First-principles data

Formula; Symmetry; System; Method; Remark; Result; experiment
rock-salt BaSe; -; -; optB88-vdW; without LO-TO splitting; highest Γ-point phonon frequency 108 cm⁻¹; highest zone-centre phonon 100 cm⁻¹ (infrared reflection TO mode)
eskolaite (Cr₂O₃); -; -; PBEsol, at 300 K with vibrations, on the crystal relaxed again in that; -; volume per atom 9 Å3/atom; volume 9.64 Å³/atom (298 K, diffraction)
D03 Fe₃Ga; -; -; r2SCAN; -; binding energy per atom relative to free atoms 4.27 eV per atom; -
C15 ZrCo₂; -; -; RPBE; -; "spin moment at the Zr site 0.20 μ_B; spin moment at the Co site 0.77 μ_B"; -
rock-salt TaC; Fm3̄m; -; PBE; -; lattice constant a 4.477 Å; a = 4.455 Å
α-AgGaO₂; R3̄m; -; HSE06; -; theoretical direct band gap 3.45 eV; AgGaO2 (β, Pna21): band gap 2.1 eV
potassium copper gallium selenide (K₂CuGa₃Se₆); C2/c; -; r²SCANh; -; "lattice constant a 11.037 Å; b-axis length 11.070 Å; lattice parameter c 20.817 Å; β angle 97.68 degrees"; -
orthorhombic SiSe₂; Ibam; -; PBEsol; -; "lattice constant a 6.311 Å; b-axis length 9.287 Å; lattice parameter c 5.860 Å"; a = 5.998 Å (structure determination, on the paper's own axes)
BiCdO2Cl; P21/m; on the r2SCAN+rVV10 structure; r²SCAN0; -; theoretical electronic band gap 5.2 eV; -
ilmenite FeTiO3; R-3; -; r2SCAN; -; "elastic tensor component C33 272 GPa; elastic tensor component C44 57.3 GPa; elastic tensor component C66 91.3 GPa"; -
iridarsenite (IrAs2); P21/c; on the r2SCAN structure; HLE17; -; theoretical direct band gap 0.63 eV; -
B2 RuGa; Pm-3m; -; revPBE; -; spin moment at the Ru site 0.00 μ_B; -
chalcopyrite CuGaTe2; I-42d; on the r2SCAN+rVV10 structure; DD-r²SCANH with spin-orbit coupling; -; theoretical direct band gap 1.07 eV; band gap 1.24 eV (chalcopyrite, direct)
lanthanum zirconium oxide (La₂Zr₂O₇); Fd3̄m; -; SCAN; -; lattice constant a 10.798 Å; a = 10.786 Å (pyrochlore, single crystal, X-ray diffraction)
9R-BaRuO₃; -; -; HSE06+D3; -; enthalpy of formation -1.9 eV per atom; -
antifluorite Be2B; Fm-3m; -; PBEsol; -; enthalpy of formation 0.1 eV per atom; formation enthalpy -16.7 kcal/mol (298 K)